When Sr$_2$Si$_5$N$_8$ [No. 31] is calculated with HSEsol, the lattice constant a is 5.670 Å, the lattice constant b is 6.796 Å and the lattice constant c is 9.280 Å. We ran DFT-HSE06 on CeN [No. 225] and found that its lattice constant a is 5.183 Å. Experimentally, CeN (Fm-3m) has a = 5.019 Å (NaCl type, 298 K). When AsSeI [No. 14] is calculated with vdW-DF2, the lattice constant a is 9.567 Å, the lattice constant b is 4.417 Å, the lattice constant c is 13.745 Å and the cell angle β is 131.53 degrees. When AlB2-type NbB$_2$ [No. 191] is calculated with vdW-DF3-opt2, the lattice constant a is 3.100 Å and the lattice constant c is 3.320 Å. In experiments on it, a = 3.1, c = 3.264 Å (C32, Nb-rich). When GdPt [Pnma] is calculated with DFT-PBE, the lattice constant a is 7.179 Å, the lattice constant b is 4.531 Å and the lattice constant c is 5.653 Å. Measurements on it find a = 7.088, b = 4.499, c = 5.591 Å (polycrystal, diffraction, on the paper's own axes). When CdCl2-type NiI2 [R-3m] is calculated with LAK, the lattice constant a is 4.048 Å and the lattice constant c is 20.628 Å. As measured, NiI2 (R-3m) has a = 3.927 Å (CdCl2 type). We ran PBE+D3 on Pt$_2$B [No. 194] and found that its lattice constant a is 2.904 Å and its lattice constant c is 10.348 Å. When GdNi [No. 63] is calculated with revPBE+D3, the lattice constant a is 3.635 Å, the lattice constant b is 10.083 Å and the lattice constant c is 4.204 Å. In experiments on it, a = 3.778, b = 10.334, c = 4.238 Å (295 K, on the paper's own axes).